DFT results

Rb<sub>3</sub>VSe<sub>4</sub> in I-43m was studied in HSE06, where its theoretical least direct gap equals 2.11 eV.

Within HSE06, Sr<sub>2</sub>Zn<sub>2</sub>ZrN<sub>4</sub> in R-3m is found to have a theoretical least direct gap of 2.33 eV.

Experimentally, ZrO2 (monoclinic, P21/c) has a smallest direct gap of 5.3 eV (electron energy loss spectroscopy). cubic zirconium(IV) oxide was studied in HSE06, where its theoretical least direct gap equals 5.38 eV.

Li2Ti2WOF14 in C2 was studied in HSE06, where its theoretical least direct gap equals 5.79 eV.

Within r2SCAN+U, NiCrF<sub>4</sub> in Cmmm is found to have a theoretical least direct gap of 1.37 eV.

sodium tetrachlorozincate in I-4 was studied in r2SCANh, where its theoretical least direct gap equals 5.96 eV, its density equals 2.05 g/cm³ and its energy above competing phases equals 77 meV/atom.

TlInP2Se6 in R-3 was studied in HSE06, where its theoretical least direct gap equals 1.45 eV.

Within r2SCAN, magnesium thioindate in P3m1 is found to have a theoretical least direct gap of 0.14 eV.

uranyl metaborate in C2/c was studied in r2SCAN+U, where its theoretical least direct gap equals 3.20 eV.

calcium chloride iodide in P-3m1 was studied in r2SCAN, where its theoretical least direct gap equals 4.70 eV.

Within HSE06, double perovskite tricalcium tellurate is found to have a theoretical least direct gap of 5.74 eV.

PtIBr in P3m1 was studied in r2SCAN+D4, where its theoretical least direct gap equals 1.34 eV.

Within HSE06, RuSi<sub>4</sub>P<sub>4</sub> in P1 is found to have a theoretical least direct gap of 2.42 eV.

Within HSE06, Ca<sub>2</sub>AgBiS<sub>4</sub> in P2<sub>1</sub>/m is found to have a theoretical least direct gap of 2.32 eV.

Within HSEsol, Rb<sub>2</sub>LaIBr<sub>4</sub> in R-3m is found to have a theoretical least direct gap of 4.53 eV, a density of 4.02 g/cm³ and an energy above competing phases of 41 meV/atom.

In experiments on BiBr0.5I0.5 (alloy, C2/m), the band gap is 0.1 eV (77 K, laser ARPES on cleaved). Bi2IBr in C2/m was studied in HSEsol, where its theoretical least direct gap equals 1.05 eV, its density equals 7.03 g/cm³ and its energy above competing phases equals 20 meV/atom.

Within r2SCAN+rVV10, Te<sub>6</sub>BrCl<sub>2</sub> in Cm is found to have a theoretical least direct gap of 0.81 eV.

Ba<sub>2</sub>HgSe<sub>2</sub> in P4/nmm was studied in HSEsol, where its theoretical least direct gap equals 1.42 eV, its density equals 6.33 g/cm³ and its energy above competing phases equals 85 meV/atom.

As measured, TlCl (Pm-3m) has a smallest direct gap of 3.41 eV (CsCl structure, 4.2 K, X6+ to X6-), a band gap of 3.2 eV (cubic) and a density of 7 g/cm³ (288 to 298 K). CsCl-type thallium monochloride was studied in HSEsol, where its theoretical least direct gap equals 2.58 eV, its theoretical band gap with spin-orbit coupling equals 2.06 eV, its density equals 7.35 g/cm³ and its energy above competing phases equals 9 meV/atom.

AgZnF<sub>3</sub> in Pm-3m was studied in HSE06, where its theoretical least direct gap equals 4.57 eV.

In experiments on AgBiTe2 (rocksalt (B1), Fm-3m), the band gap is 0.3 eV. Within HSE06, AgBiTe2 in Fd-3m is found to have a theoretical least direct gap of 1.18 eV.

Within HSE06, calcium diazide in Fddd is found to have a theoretical least direct gap of 4.77 eV.

Si<sub>2</sub>P<sub>3</sub>H<sub>5</sub> in R3 was studied in HSE06, where its theoretical least direct gap equals 4.28 eV.

Na4TeO5 in I4 was studied in HSE06, where its theoretical least direct gap equals 3.86 eV.